orthorhombic CsPbBr3, -1.6% uniaxial strain along [010] | MACE-MPA-0 (machine-learned potential) | volume 40.7 Å³/atom [expt.: unstrained CsPbBr3 (Pnma): volume 39.66 Å³/atom (293 K, diffraction)]
La5KS8 (I-4) | M05-2X | computed band gap 5.14 eV
NpTe2 (P4/nmm) | PBEsol | formation energy -0.47 eV/atom
MgCd5S5Se (P3m1) | mTASK | electron effective mass 0.24 m_e